DFT results

DFT-PBEsol gives tetragonal Ti4CP in #119 an E_f of -0.5 eV per atom.
DFT-PBEsol gives orthorhombic SnGe3Te4 in #65 an E_f of -0.1 eV per atom.
DFT (LDA) predicts that tetragonal lead(II) titanate (remark: doubtful: it includes the strain energy of another functional's geometry) has an E_f of -2.6 eV per atom. As measured, it has a formation enthalpy of -1194 kJ/mol (298 K, Kubaschewski's thermochemical tables).
rev-vdW-DF2 predicts that rhombohedral Pb4CdSeTe4 in #160 has an E_f of -0.4 eV per atom.